CuNbO3F (space group P-1) (double counting: following, kelvin: 600) was studied in r2SCAN+DMFT at 600 K, paramagnetic, where its largest long-lived local moment of the paramagnet along a single axis from dynamical mean-field theory equals 0.86 μB and its largest equal-time local moment along one axis in DMFT equals 0.94 μB. the tetragonal scandium telluride Sc8Te (110) surface (space group #139) was studied in r2SCAN+rVV10, where its γ_surf equals 1.02 J/m2. Within band alignment in G0W0 (on r2SCAN's bands), the (0001) surface of Li2Cd3O4 (space group R-3m) (against: water) is found to have a conduction-band margin for H₂ generation at pH 7 from one-shot GW of 1.29 eV, a hole driving force for water oxidation (G0W0, pH 7) of -0.45 eV and a lower of the HER and OER driving forces at pH 7 (G0W0) of -0.45 eV. Within a hybrid's calculation of manganese's light (HSE06 ΔSCF on r2SCAN+U's structure, scaled to measurement), triclinic Ca2AlTiSi2O9F (space group #1) is found to have a Mn²⁺ photoluminescence (PL) energy of 2.026 eV.